First-principles data

crystal; space group; case; expt.; method; remark; result
Fe2Al; P-3m1, #164; -; -; HSEsol; -; magnetization M 1.73 Bohr magnetons per atom
HfMoNiSi2; I-4m2, #119; using the HfCoNiSi2 cell parameters; -; DFT-r2SCAN; -; "average nearest-neighbor distance 2.346 Å; ⟨d_NN⟩ (Mo site, 4-fold coordination) 2.281 Å"
Cu3Ni; Pm-3m, #221; -; -; LAK; -; "density of states within about 0.2 eV of the Fermi energy 0.546 states/eV per atom; mean carrier speed at the Fermi energy 4.243 10⁵ m/s"
D022 vanadium trialuminide; I4/mmm, #139; +1.6% strain along [100], no Poisson relaxation; -; MACE-MPA-0 (machine-learned potential); -; minimum optical phonon frequency ω_min at the Γ point (imaginary modes negative) 188.9 1/cm
CaIr2SiGe; I4mm, #107; (100) plane strained biaxially by +2%, remaining dimensions unchanged; -; MS1; -; "density of states within about 0.2 eV of the Fermi energy 0.261 states/eV per atom; energy relative to the unstrained structure 12.68 meV/atom; average in-plane stress (tensile positive) 5.750 GPa"
Nb2Se3Te; P-6m2, #187; -; -; r2SCAN+rVV10; -; density of states within about 0.4 eV of the Fermi energy 0.773 states/eV per atom
CsScSeTe; R3m, #160; -; -; DFT-PBEsol; -; "directionally averaged hole effective mass (harmonic mean) 0.309 mₑ; arithmetic mean of the Voigt and Reuss shear moduli 21.82 GPa; aggregate Young's modulus Y (VRH) 54.67 GPa; second-order elastic constant C11 63.28 GPa; second-order elastic constant C12 18.88 GPa"
Tl2Ga2Se3Te; R3m; -; -; rVV10; doubtful: the gap is so narrow that the bands may be crossed or inverted; calculated energy gap 0.08 eV
GdSnN; P4/nmm, #129; -; -; optB86b-vdW+U; -; magnetization M 2.22 Bohr magnetons per atom
BaCl4; P-1, #2; -; -; DFT (LDA); -; calculated E_g (direct) 2.488 eV
cesium lead tribromide (CsPbBr3); I4/mcm, #140; ε_biax = +0.8% in the (110) plane; unstrained CsPbBr3 (Pnma): volume 39.66 Å³/atom (293 K, diffraction); DFT-PBEsol; -; volume per atom 39.6 Å^3/atom
Sr2AuO2Br; R-3m, #166; -; -; SevenNet-l3i5 (machine-learned potential); -; volume per atom 23.7 Å^3/atom
RbAg2RhF6; R-3, #148; (11-20) plane strained biaxially by +1.6%, remaining dimensions unchanged; -; SCAN+rVV10; -; calculated energy gap 2.04 eV
Ti3Mo; Immm, #71; -; -; DFT-PBEsol; -; volume per atom 16.1 Å^3/atom
tetragonal SiS2; I-42d; -0.8% biaxial strain in the (110) plane; -; DFT-r2SCAN; -; "energy relative to the unstrained structure 0.632 meV/atom; average in-plane stress (tensile positive) -0.515 GPa"
zinc molybdate (ZnMoO4); I41/a, #88; -; -; G0W0+BSE; -; "binding energy of the lowest Q = 0 exciton 0.581 eV; BSE refractive index at 589 nm 2.280"
HgIn4Bi4Se; R3m, #160; -; -; DFT-r2SCAN; without LO-TO splitting; highest phonon wavenumber at q = 0 (without LO–TO splitting) 194 1/cm
V2CrW3Pt6; C2/m; -; -; PBEsol+DMFT; not the ground state; "maximum dynamically screened moment of a d shell in the paramagnetic state 1.382 μ_B; largest instantaneous d-shell moment m_inst 2.463 μ_B; ratio of the quasiparticle effective mass to the band mass 1.542"
Cs2Ta2TeSSe4; P1, #1; using the Cs2V2TeSSe4 cell parameters; -; DFT-PBEsol; without LO-TO splitting; highest phonon wavenumber at q = 0 (without LO–TO splitting) 394 1/cm
Si3C2; Cm, #8; ε_biax = +1.6% in the (001) plane; -; PET-OMAD-S (machine-learned potential); -; volume per atom 12.0 Å^3/atom
AgGa3As2Se2; P-4m2, #115; -; -; MS2; doubtful: it includes the strain energy of another functional's geometry; E_form -0.35 eV per atom
RbNaCdS2; I-4m2, #119; -; -; TPSS; -; volume per atom 27.7 Å^3/atom
Sc2TiGa; P4/mmm, #123; -; -; SevenNet-l3i5 (machine-learned potential); -; volume per atom 19.8 Å^3/atom
YAlGe; P-62m, #189; -; -; sX-LDA; -; calculated energy gap 0.00 eV